r²SCAN gives TaW3 (Immm) a formation energy of -0.09 eV atom⁻¹.
HSE gives Mg2Zn2Te3Se (P-4m2) a computed energy gap of 2.34 eV.
r²SCAN gives LiLu15Ti7MoO40 (P1) a D_calc of 6.92 g/cm3, an energy relative to competing phases of 93 meV/atom and a cohesive energy E_c of 6.91 eV atom⁻¹.
HSE predicts that Rh5CuIn6 (Pmmn) has a computed energy gap of 0.00 eV.
r²SCAN gives GdSc14TiO24 (P1) a bulk modulus of 180 GPa.
r²SCAN predicts that the (0001) surface of Li2Y2Zr5N8 (P-3m1) has an electron work function of 1.55 eV.
r²SCAN+rVV10 predicts that GdIn15Te8Se16 (Cm) has a computed energy gap of 1.76 eV.
r²SCAN predicts that the Zn3TeO6(14-50) surface (R-3) has a surface energy σ of 1.03 J/m^2.
r²SCAN gives MgZnMo3O8 (P63mc) a computed energy gap of 1.97 eV.
HSE gives La2ZnHfO6 (P21/c) a formation energy of -3.17 eV atom⁻¹.
r²SCAN gives the Sc7O3N4(11-23) surface (R3m) a surface energy σ of 1.51 J/m^2.
r²SCAN+rVV10 gives CsCu2VS4 (P222_1) a formation energy of -0.97 eV atom⁻¹.
r²SCAN gives Dy2SiO5 (C2/c) a formation energy of -3.65 eV atom⁻¹.
r²SCAN predicts that ZnSc5Nb6O24 (P-1) has a modulus of rigidity (G) of 66 GPa and an E-modulus of 175 GPa.
GGA-PBEsol predicts that CsYCu2OI4 (Pmma) has a computed direct band gap of 1.86 eV.
the study of doping limits (r²SCAN, against HSE06's band edges) gives α-GeTe (R3m) a p-type doping limit relative to the valence band maximum of -0.41 eV and an n-type Fermi-level limit below E_C of 0.69 eV.
r²SCAN predicts that CaOs2Si2 (I4/mmm) has a D_calc of 9.33 g/cm3, an energy relative to competing phases of -56 meV/atom, a cohesive energy E_c of 6.12 eV atom⁻¹ and a density of states at the Fermi energy of 0.43 per eV per atom.
r²SCAN+rVV10 gives HgAlPSe (Pca2_1) a cell volume per atom of 23.8 Å³ per atom.
r²SCAN predicts that Ru4Zn2Si3 (I4/mmm) has a D_calc of 8.97 g/cm3, an energy relative to competing phases of 10 meV/atom, a cohesive energy E_c of 5.18 eV atom⁻¹ and a density of states at the Fermi energy of 0.33 per eV per atom.
HSE gives Hf2N2Po (P4_2/nmc) a computed energy gap of 1.25 eV.
r²SCAN gives Zr2Si2SbTe (P2_1/m) a formation energy of -0.70 eV atom⁻¹.
GGA-PBEsol gives TaC (P6_3/mmc) a formation energy of -0.30 eV atom⁻¹. Experiment gives TaC (face-centred cubic, Fm-3m) a formation enthalpy of -144.8 kJ/mol.
r²SCAN+U+rVV10 gives the Cu(NO3)2(201) surface (P4_12_12) (remark: may be polar) a surface energy σ of 0.11 J/m^2.
r²SCAN gives the (10-11) surface of Sr3As2O6 (R-3m) a surface energy σ of 0.29 J/m^2.
r²SCAN predicts that Ta2Nb3Ni17TlSb2 (P4/mmm) has a cell volume per atom of 14.0 Å³ per atom.
r²SCANh gives Ca4SnAs4 (P-42_1c) a computed energy gap of 1.48 eV.
r²SCAN predicts that the Zr2TiN4(101) surface (Pnma) has a surface energy σ of 1.66 J/m^2.
r²SCAN predicts that ZrFe4Al8 (I4/mmm) has a formation energy of -0.38 eV atom⁻¹.
r²SCAN+rVV10 gives Ag2AlBSe4 (I-4) a net magnetization of 0.00 μ_B/atom.
HSE gives AgInS2 (R-3m) a computed direct band gap of 0.91 eV and a bandgap calculated with spin–orbit coupling (SOC) of 0.90 eV. When AgInS2 (chalcopyrite, I-42d) is measured, the band gap is 1.91 eV (300 K, direct, photoconductivity). When AgInS2 (I-42d) is measured, the band gap is 1.87 eV (300 K).
GGA-PBEsol predicts that UHf3C4 (Pm-3m) has a formation energy of -0.72 eV atom⁻¹.
r²SCAN gives the (20-3) surface of Y6Mg6N4Se7Br2F2 (C2/m) (remark: on (20−3), next to N and Y) an energy barrier for dissociating gaseous H2 on the surface (r²SCAN) of 0.05 eV, a r2SCAN H2* dissociation barrier of 0.20 eV, a r2SCAN TS energy for H2 dissociation relative to the gas-phase molecule and clean surface of 0.05 eV and a r2SCAN dissociative adsorption energy of H2 (adjacent fragments) of -0.97 eV.